First-principles data

Crystal, Space group, System, measured, Functional, Remark, Result
ordered Ga0.75Al0.25Sb, Cm, -, -, SCAN, -, computed band gap 0.19 eV
ordered InSe0.5S0.5, -, "ultrathin sheet, biaxial strain ε∥ = +2.4%", -, DFT-LDA, doubtful, ionization potential 6.33 eV
Cu7Rh4Gd3Dy10, R3m, -, -, PBE+U, -, formation energy -0.33 eV/atom
Pb2SbVO6, Pmm2, -, -, GGA-PBEsol, -, volume 14.5 Å³/atom
PdAuAg6In4, Cm, -, -, WC, -, computed band gap 0.00 eV
Ag3RbO2, P-3m1, -, -, GGA-PBE, -, hole mass (harmonic mean over directions) 0.756 m_e
D022 Pd3V, I4/mmm, +1.2% biaxial strain parallel to (001), unstrained Pd3V (I4/mmm): volume = 14.34 Å³/atom (diffraction), PET-OMat-S (machine-learned potential), -, volume 14.8 Å³/atom
ZrV2Cu9, R-3m, -, -, GGA-PBE, -, volume 13.6 Å³/atom